Computed values

Be2BPN4 in Pmn21, temperature: 300 / HSE06 hybrid DFT / BTE-predicted c-direction phonon thermal conductivity κ$_{ph}$ at 300 K in HSE06: 281.77 W m-1 K-1
orthorhombic magnesium germanium nitride in Pna2$_1$, no. 33, temperature: 300 / HSE06 hybrid DFT / BTE-predicted c-direction phonon thermal conductivity κ$_{ph}$ at 300 K in HSE06: 71.05 W m-1 K-1
dialuminium titanium pentaoxide in P$\bar{1}$, no. 2, temperature: 300 / HSE06 hybrid DFT / BTE-predicted c-direction phonon thermal conductivity κ$_{ph}$ at 300 K in HSE06: 13.28 W m-1 K-1 [lab value: Al2TiO5 (orthorhombic, Cmcm): thermal conductivity 2 W/(m K) (ceramic, 293 K)]
langasite-type HfGa$_5$La$_3$O$_{14}$, temperature: 300 / HSE06 hybrid DFT / BTE-predicted c-direction phonon thermal conductivity κ$_{ph}$ at 300 K in HSE06: 1.20 W m-1 K-1
CuLaO$_3$ in Pnma, no. 62, temperature: 300 / HSE06 hybrid DFT / BTE-predicted c-direction phonon thermal conductivity κ$_{ph}$ at 300 K in HSE06: 7.30 W m-1 K-1
Be$_2$PN$_3$ in Cmc2$_1$, no. 36, temperature: 300, grain: 20 / HSE06 hybrid DFT / BTE-predicted c-direction phonon thermal conductivity κ$_{ph}$ at 300 K in HSE06: 149.49 W m-1 K-1
SrLaBiTe in P4/mmm, temperature: 300 / HSE06 hybrid DFT / BTE-predicted c-direction phonon thermal conductivity κ$_{ph}$ at 300 K in HSE06: 7.52 W m-1 K-1
In$_2$CuPS$_2$ in I$\bar{4}$m2, no. 119, temperature: 300 / HSE06 hybrid DFT / BTE-predicted c-direction phonon thermal conductivity κ$_{ph}$ at 300 K in HSE06: 7.33 W m-1 K-1
SnGa$_2$ZnN$_4$ in I$\bar{4}$2m, no. 121, temperature: 300 / HSE06 hybrid DFT / BTE-predicted c-direction phonon thermal conductivity κ$_{ph}$ at 300 K in HSE06: 75.99 W m-1 K-1
ZnP$_2$N$_4$ in I$\bar{4}$, no. 82, temperature: 300 / HSE06 hybrid DFT / BTE-predicted c-direction phonon thermal conductivity κ$_{ph}$ at 300 K in HSE06: 39.31 W m-1 K-1
AlSbO4 in I41md, temperature: 300 / HSE06 hybrid DFT / BTE-predicted c-direction phonon thermal conductivity κ$_{ph}$ at 300 K in HSE06: 31.00 W m-1 K-1
aluminum orthoniobate in I4$_1$md, no. 109, temperature: 300 / HSE06 hybrid DFT / BTE-predicted c-direction phonon thermal conductivity κ$_{ph}$ at 300 K in HSE06: 6.07 W m-1 K-1 [lab value: AlNbO4 (C2/m): thermal conductivity 2 W/(m K) (polycrystal, 90.6% dense, 298 K, laser flash with DSC heat capacity)]
SnGa$_5$RbP$_6$ in P3m1, no. 156, temperature: 300 / HSE06 hybrid DFT / BTE-predicted c-direction phonon thermal conductivity κ$_{ph}$ at 300 K in HSE06: 2.31 W m-1 K-1
CoAl$_5$B$_6$O$_{18}$ in P$\bar{1}$, no. 2, temperature: 300 / HSE06 hybrid DFT / BTE-predicted c-direction phonon thermal conductivity κ$_{ph}$ at 300 K in HSE06: 31.53 W m-1 K-1
Al$_3$Ga$_2$Ge$_{10}$P$_5$ in Pmm2, no. 25, temperature: 300 / HSE06 hybrid DFT / BTE-predicted c-direction phonon thermal conductivity κ$_{ph}$ at 300 K in HSE06: 25.18 W m-1 K-1 / increase in lattice thermal conductivity on isotopic purification at 300 K (HSE06): 6.4 %
TiZrHf$_2$HgCaSr$_2$O$_{12}$ in P1, no. 1, temperature: 300 / HSE06 hybrid DFT / BTE-predicted c-direction phonon thermal conductivity κ$_{ph}$ at 300 K in HSE06: 1.68 W m-1 K-1
SnIn$_2$CdP$_4$ in I$\bar{4}$2m, no. 121, temperature: 300 / HSE06 hybrid DFT / BTE-predicted c-direction phonon thermal conductivity κ$_{ph}$ at 300 K in HSE06: 31.46 W m-1 K-1
CuBO$_2$ in I$\bar{4}$2d, no. 122, temperature: 300 / HSE06 hybrid DFT / BTE-predicted c-direction phonon thermal conductivity κ$_{ph}$ at 300 K in HSE06: 8.36 W m-1 K-1
Hf$_2$PbSrO$_6$ in Pmn2$_1$, no. 31, temperature: 300 / HSE06 hybrid DFT / BTE-predicted c-direction phonon thermal conductivity κ$_{ph}$ at 300 K in HSE06: 1.72 W m-1 K-1
aluminum orthoarsenate in Cmmm, no. 65, temperature: 300 / HSE06 hybrid DFT / BTE-predicted c-direction phonon thermal conductivity κ$_{ph}$ at 300 K in HSE06: 70.36 W m-1 K-1
osarsite (OsAsS), temperature: 300 / HSE06 hybrid DFT / BTE-predicted c-direction phonon thermal conductivity κ$_{ph}$ at 300 K in HSE06: 49.39 W m-1 K-1
Ga$_2$YLuBa$_4$O$_{10}$ in P$\bar{1}$, no. 2, temperature: 300 / HSE06 hybrid DFT / BTE-predicted c-direction phonon thermal conductivity κ$_{ph}$ at 300 K in HSE06: 1.56 W m-1 K-1
zinc-blende BeS in F-43m, temperature: 300 / HSE06 hybrid DFT / BTE-predicted c-direction phonon thermal conductivity κ$_{ph}$ at 300 K in HSE06: 168.82 W m-1 K-1
sodium cuprate(III) in Amm2, no. 38, temperature: 300 / HSE06 hybrid DFT / BTE-predicted c-direction phonon thermal conductivity κ$_{ph}$ at 300 K in HSE06: 4.26 W m-1 K-1